CoNi₂RuSi₄ (Pm, #6), at p = 6 GPa by DFT (PBEsol) -> net magnetic moment 0.03 μB/atom
MgMn2S4 (Fd-3m) by LDA (VWN) -> net magnetic moment 0.57 μB/atom
Na₂MnO₃ (C2/m, #12) by DFT (r2SCAN) (remark: not the ground state) -> net magnetic moment 0.50 μB/atom
HfMoTi₂O₈ (Cmm2, #35) by HSEsol -> net magnetic moment 0.17 μB/atom
MnFe₂Ni₉ (P4/mmm, #123), -1.5% (110) biaxial strain by DFT (PBEsol) -> net magnetic moment 1.19 μB/atom
MnRu₆Al (P4/mmm, #123) by DFT (r2SCAN) (remark: doubtful) -> net magnetic moment 0.05 μB/atom
Fe2PtCo (Pmmm), on the lattice of Fe2PtPd by PW91 -> net magnetic moment 1.89 μB/atom
FeCoNi (Amm2) by DFT (PBEsol) -> net magnetic moment 1.56 μB/atom; vs experiment: Fe0.333Co0.333Ni0.333 (alloy, Fm-3m): saturation moment per atom = 1.702 μB (5 K, SQUID magnetometry)
MoVP₂I₂ (P6̄m2, #187), at p = 0.5 GPa by HSEsol (remark: doubtful) -> net magnetic moment 0.52 μB/atom
MnSi (F4̄3m, #216) by optB88-vdW -> net magnetic moment 1.17 μB/atom; vs experiment: MnSi (phase not stated): saturation moment per atom = 0.2 μB (spontaneous moment from magnetization)
antiperovskite Mn₃GaC (Pm3̄m, #221), moments aligned ferromagnetically by PW91 -> net magnetic moment 1.20 μB/atom; vs experiment: Mn3GaC (cubic perovskite, Pm-3m): saturation moment per atom = 0.852 μB (ferromagnetic cubic phase)
Ni (Fm-3m) by DFT (PBEsol) -> net magnetic moment 0.64 μB/atom; vs experiment: saturation moment per atom = 0.606 μB (at absolute zero)
VSn₃S₈, two-dimensional (2D) nanosheet by WC -> net magnetic moment 0.08 μB/atom
pyrophanite (MnTiO3) (R-3), +2% uniaxial strain along [0001] by DFT (PBEsol) -> net magnetic moment 0.00 μB/atom
FePtNi₆ (Pmm2, #25) by DFT (r2SCAN) -> net magnetic moment 0.97 μB/atom
CoCaCr₄O₈ (F4̄3m, #216) by DFT (PBEsol) (remark: not the ground state) -> net magnetic moment 1.07 μB/atom
W₃VS₇Se (P3m1, #156), +2.4% (0001) biaxial strain by DFT (LDA) -> net magnetic moment 0.01 μB/atom
GdS (Fm-3m) by DFT (PBEsol) -> net magnetic moment 0.00 μB/atom
VSnTe₄ (P3m1, #156), moments aligned ferromagnetically by hybrid DFT (HSE06) -> net magnetic moment 0.30 μB/atom
MnAgAl₂ (P4/mmm, #123) by DFT (PBE) -> net magnetic moment 0.51 μB/atom
BaZrNi₁₀ (P6/mmm, #191), +2% (0001) biaxial strain by DFT (PBE) -> net magnetic moment 0.28 μB/atom
L21 VFe₂Sn by DFT (PBEsol) (remark: not the ground state) -> net magnetic moment 0.22 μB/atom
MnFeNiO₄ (Imma, #74), uniaxially strained by -0.8% along [100] by DFT (PBEsol) -> net magnetic moment 0.14 μB/atom
Ba₃Ru₂O₇ (I4/mmm, #139) by optB88-vdW -> net magnetic moment 0.33 μB/atom
Mn₂PCl (R3̄m, #166), at p = 3 GPa by PBE+U -> net magnetic moment 0.00 μB/atom
TiVCu₃Pb₃ (P4mm, #99) by DFT (PBEsol) -> net magnetic moment 0.30 μB/atom
LiCo₂Pb₆ (P4/mbm, #127) by DFT (PBE) -> net magnetic moment 0.27 μB/atom
Fe₅Co₃Pt₂ (R3̄m, #166) by DFT (r2SCAN) -> net magnetic moment 2.23 μB/atom
NiBr₂, two-dimensional (2D) nanosheet by DFT (r2SCAN) -> net magnetic moment 0.67 μB/atom
AuNi₄In₃ (P6̄m2, #187) by DFT (PBEsol) -> net magnetic moment 0.21 μB/atom
Fe₃MnPtNi (P4mm, #99) by DFT (PBEsol) (remark: doubtful) -> net magnetic moment 1.02 μB/atom
FeCo₃P₄O₁₆ (Pm, #6) by PBE+U -> net magnetic moment 0.04 μB/atom